[r2SCAN+rVV10] Ag3Sb4Te8 (P2/m): volume = 31.6 Å^3/atom
[r2SCAN meta-GGA] SnZr3N (No. 63): volume = 18.4 Å^3/atom
[r2SCAN+U+rVV10] NiY2BaO5 (No. 71): volume = 13.6 Å^3/atom; vs experiment: volume 13.63 Å³/atom (diffraction)
[r2SCAN meta-GGA] monoclinic NbAlO4 (No. 12): volume = 11.8 Å^3/atom
[r2SCAN meta-GGA] InLu2 (No. 194): volume = 25.9 Å^3/atom
[r2SCAN meta-GGA] Ga4Mg2Nd (No. 71): volume = 21.2 Å^3/atom
[r2SCAN meta-GGA] HfV2Al4 (I4/mmm): volume = 15.8 Å^3/atom
[r2SCAN meta-GGA] AlAuY (No. 62): volume = 20.7 Å^3/atom
[r2SCAN+U+rVV10] Ni5ZrO4(BO3)2 (Pmc21): volume = 9.8 Å^3/atom
[r2SCAN+rVV10] Bi3Ca2Ba2 (No. 43): volume = 37.0 Å^3/atom
[r2SCAN meta-GGA] TaSb (No. 198): volume = 19.9 Å^3/atom
[PBE0] La8Ba3SbF32 (No. 1): volume = 14.8 Å^3/atom